r2SCAN run on Zn3TiO5 (P-3c1) finished: heat of formation = -2.1 eV per atom
r2SCAN run on Ba2MnAlN3 (Cmce) finished: heat of formation = -0.9 eV per atom
r2SCAN run on Cr3GaC (Cmcm) finished: heat of formation = 0.0 eV per atom
r²SCAN+U run on SrLa2GeO6 (P21/c), spin-restricted finished: heat of formation = -3.1 eV per atom
r²SCAN+rVV10 run on Ti3AuSb5 (P-421m) finished: heat of formation = -0.4 eV per atom
r²SCAN+rVV10 run on scandium thiophosphate (Pnna) finished: heat of formation = -1.1 eV per atom
r2SCAN run on Cu6ZnSn (P-6m2) finished: heat of formation = 0.0 eV per atom
HSE06 run on Lu2Sc7N9 (R-3) finished: heat of formation = -2.0 eV per atom
r2SCAN run on Sc2S3 (R-3) finished: heat of formation = -2.2 eV per atom [experimental value: Sc2S3 (Fddd): formation enthalpy -1171.5 kJ/mol (298 K)]
r2SCAN run on Hf3N2 (I4/mmm) finished: heat of formation = -1.5 eV per atom
r2SCAN run on CoSnSi2 (P4/mbm) finished: heat of formation = 0.0 eV per atom
r2SCAN run on Ru3Ge (P63/mmc) finished: heat of formation = 0.1 eV per atom
r2SCAN run on TiWMn2 (Fm-3m) finished: heat of formation = -0.1 eV per atom
r²SCAN+U run on Lu2CuMnO5 (P-6m2) finished: heat of formation = -2.8 eV per atom
r2SCAN run on Zn3MoO5 (P3) finished: heat of formation = -1.7 eV per atom
r2SCAN run on W9C (I4/mmm) finished: heat of formation = 0.1 eV per atom
HSE06 run on potassium ferrite (R3) finished: heat of formation = -1.7 eV per atom [experimental value: KFeO2 (Pbca): formation enthalpy -691 kJ/mol (298 K, thermochemical tables)]
r²SCAN+rVV10 run on Ga2O2(SeO3) (P1) finished: heat of formation = -1.6 eV per atom
r2SCAN run on PbSi6 (P-3m1) finished: heat of formation = 0.0 eV per atom
r²SCAN+rVV10 run on La2AlSe5 (C2/m) finished: heat of formation = -1.8 eV per atom
r²SCAN+rVV10 run on RhHgCd (Pmmm) finished: heat of formation = -0.1 eV per atom
r²SCAN+rVV10 run on W3Te2 (P21/m), spin-restricted finished: heat of formation = 0.2 eV per atom
r2SCAN run on CrWN2 (R-3m) finished: heat of formation = -0.3 eV per atom
r²SCAN+U run on Sr3Co2RuO9 (C2) finished: heat of formation = -2.0 eV per atom